compound	space group	case	theory	remark	theoretical band gap Eg [eV]	experimental value
As4Se3Te3	Cm	-3% biaxial strain in the (100) plane	evGW@r²SCAN	-	0.7	unstrained As2Se1.5Te1.5 (alloy, amorphous): optical gap 0.94 eV (optical absorption edge)
GaAl₄PSb₄	No. 160	+1% biaxial strain parallel to (0001)	HSEsol	-	0.7	-
Ag₂AlBS₄	No. 82	+0.75% biaxial strain parallel to (001)	DFT (r2SCAN)	-	2.5	-
CTGS (Ca₃Ga₃Si₂TaO₁₄)	-	-	DFT (PBEsol)	-	4.1	-
YAgSSe	No. 35	-	r²SCANh	-	1.9	-
2H-tungsten(IV) selenide	-	+1% [11-20] uniaxial strain, lateral dimensions fixed	HSE06+D3(BJ)	-	1.5	unstrained WSe2 (P63/mmc): band gap 1.35 eV (295 K, optical absorption and photoresponse)
AuC₂N₃	No. 63	-1.2% biaxial strain parallel to (001)	HSE06+D3	-	3.6	-
Lu2AuZn	Pm	-	r²SCAN+SOC	-	0.0	-
BeZnS2	P3m1	-1% uniaxial strain along [1-100]	WC	-	2.9	-
GaAsSiS	No. 156	-	rev-vdW-DF2	-	0.9	-
Nb₄Mo	No. 87	+0.5% biaxial strain parallel to (001)	DFT (PBEsol)	-	0.0	-
TaHf2S2Se4	P3m1	-	DFT (r2SCAN)	-	0.0	-
CdO	Fm-3m	+1.6% biaxial strain in the (001) plane	hybrid DFT (HSE06)	doubtful	0.8	unstrained CdO (Fm-3m): band gap 0.84 eV (100 K, thermoreflectance)
BSe	Fmm2	-	HSE06+D3	-	2.9	-
GeSiC₂	No. 187	-	DFT (LDA)	-	1.5	-
CsKPdGe₂	No. 187	-	hybrid DFT (HSE06)	-	0.9	-
dhcp palladium	-	uniaxial [11-20] strain of -1.6%	HSE12s	-	0.0	unstrained Pd (phase not stated): band gap 0 eV (a metal, no gap)
AgAl₃	No. 63	-	hybrid DFT (HSE06)	-	0.0	-
InAlBP₃	No. 8	-	DFT (r2SCAN)	-	0.9	-
HfAuIn	No. 216	-	hybrid DFT (HSE06)	-	0.6	-
Sn2Ge2SSe3	Pm	+3% biaxial strain in the (001) plane, other dimensions held	r²SCAN+rVV10	-	1.3	-
dimagnesium silicate	No. 36	-1.2% biaxial strain parallel to (001)	HSE12	-	7.5	unstrained Mg2SiO4 (forsterite, Pnma): band gap 8.8 eV
Ti6Sc2O	P-3m1	-	hybrid DFT (HSE06)	-	0.0	-
orthorhombic tin(II) sulfide	No. 62	+1% biaxial strain parallel to (100)	v2-sregTM	doubtful: the result may owe much to the strain of another method's geometry	1.2	unstrained SnS (Pnma): band gap 1.06 eV (single crystal, 300 K, indirect, XPS and IPES)
AgLi₂AsS₄	No. 121	-	hybrid DFT (HSE06)	-	2.6	-
AgCuAl₂Te₄	No. 82	-	GW (G0W0 from HSE06)	-	2.3	-
GaAl2N3	I-4m2	-	GLLB-SC	-	5.1	GaAl2N3 (alloy, P63mc): band gap 4.87 eV (film, optical transmittance and reflectance)
Co₂NiAl₃	No. 12	-4.5% biaxial strain parallel to (001)	hybrid DFT (HSE06)	-	0.0	-
GaAlN2	R-3m	+4.5% shear strain between [0001] and [1-100]	DD-r²SCANH	-	3.9	-
TiCoIrAl	No. 47	-	hybrid DFT (HSE06)	-	0.0	-
Ag₄BC	No. 123	-	DFT (PBEsol)	-	0.0	-
Ag2CdSe4	I41/a	-	DFT (LDA)	-	0.0	-